Calculated properties

CrCoSi [P63/mmc]; LAK (remark: doubtful: it includes the strain energy of another functional's geometry); E_form: -0.02 eV atom⁻¹
PdAgAuSe [Amm2], superlattice, 1/1 stacking; DFT (PBEsol); N(E) within ~0.4 eV of EF: 0.303 states/eV per atom
CoSn2 [I4/mcm]; SevenNet-0 (machine-learned potential); volume: 18.6 Å3/atom; vs measured: volume = 18.42 Å³/atom (diffraction)
bct In; r²SCAN-L; theoretical bandgap energy: 0.00 eV; vs measured: band gap = 0 eV (a metal, no gap)
Ta4WRu3 [P4/mmm]; DFT (PBEsol); bulk modulus: 271 GPa
Sc3GeS2 [Immm]; HSE12+SOC; theoretical bandgap energy: 0.00 eV
AlSe [Fm-3m]; MACE-MPA-0 (machine-learned potential); volume: 20.3 Å3/atom
CuPtAl3 [P2/c], superlattice, 2/2 stacking; r²SCAN+SOC (remark: doubtful: the k-mesh, or the interpolation on it, may be too coarse); N(E) within ~0.4 eV of EF: 0.175 states/eV per atom